First-principles data

orthorhombic Al8 Cu3 Ti1 [C222] by HSE06 (remark: doubtful: it includes the strain energy of another functional's geometry) => formation energy from the elements -0.05 eV/atom
orthorhombic Ag1 La1 S1 Sr1 Te2 [Cmcm] by HSE06 (remark: doubtful: it includes the strain energy of another functional's geometry) => formation energy from the elements -1.58 eV/atom
orthorhombic Cd1 Cu2 Se3 Sn1 Te1 [Amm2] by AM05 (remark: doubtful: it includes the strain energy of another functional's geometry) => formation energy from the elements -0.21 eV/atom
rhombohedral C1 Nb2 Se2 [R-3m], initial symmetry R-3m by r2SCAN+D3(BJ) => formation energy from the elements -0.93 eV/atom
PdPt3Si4 [Cm] by rMS-RPBEl (remark: doubtful: it includes the strain energy of another functional's geometry) => formation energy from the elements -0.66 eV/atom
orthorhombic Bi2 O5 Pb1 [Cmc21] by r2SCAN => formation energy from the elements -1.15 eV/atom
orthorhombic In1 Se2 Y1 [Cmme] by r2SCAN => formation energy from the elements -1.29 eV/atom
tetragonal Br2 Sn1 [P42/mnm] by rev-vdW-DF2 => formation energy from the elements -0.99 eV/atom; vs observed: Br2 Sn1 (Pnma): formation enthalpy = -63.6 kcal/mol (single crystal, 298 K)
tetragonal Lu1 Ni1 Pt2 [P4/mmm] by r2SCAN => formation energy from the elements -0.90 eV/atom
trigonal Se3 Te5 W2 Zr2 [P3m1] by MACE-MPA-0 (machine-learned potential) (remark: doubtful: it includes the strain energy of another functional's geometry) => formation energy from the elements -0.59 eV/atom
orthorhombic Au3 Co3 Mn2 [Pmmm] by SOGGA11 => formation energy from the elements 0.00 eV/atom
cubic As1 Ti3 [Pm-3n] by RPA@r2SCAN => formation energy from the elements -0.49 eV/atom
anti-Ruddlesden–Popper Ca4Bi2O by MACE-MPA-0 (machine-learned potential) => formation energy from the elements -1.55 eV/atom
trigonal S2 Se2 Te2 Zr3 [P3m1], ordered P3m1 structure with 17% unlike-atom pairs by rev-vdW-DF2 => formation energy from the elements -1.32 eV/atom
trigonal Hg2 Mg1 Se1 Te2 [P3m1] by PBEsol => formation energy from the elements -0.46 eV/atom
monoclinic Mo1 Pt3 Se8 [C2/m] by r2SCAN+rVV10 => formation energy from the elements -0.39 eV/atom
orthorhombic Al3 As3 Ga4 Sb4 [Imm2] by PBEsol => formation energy from the elements -0.18 eV/atom
LaRhNiSnSb [P4/nmm] by OFR2 (remark: doubtful: it includes the strain energy of another functional's geometry) => formation energy from the elements -0.79 eV/atom
tetragonal Al1 Ga1 Mg6 [P4/mmm] by OFR2 => formation energy from the elements -0.03 eV/atom
tetragonal Ca1 Fe1 Ir1 P2 [I-4m2] by LDA => formation energy from the elements -0.95 eV/atom
CsCl-type CuTi by LDA => formation energy from the elements -0.03 eV/atom; vs observed: CuTi (P4/nmm): formation enthalpy = -22.2 kJ/mol (powder, calorimetry)
Y6FeSb2 [P-62m] by PBEsol => formation energy from the elements -0.60 eV/atom
tetragonal Hg1 Pb1 Te3 Zn1 [I4mm] by PBEsol => formation energy from the elements -0.13 eV/atom
monoclinic Bi1 S1 Sc4 Se1 Te1 [P2/m] by LDA (remark: doubtful: it includes the strain energy of another functional's geometry) => formation energy from the elements -1.49 eV/atom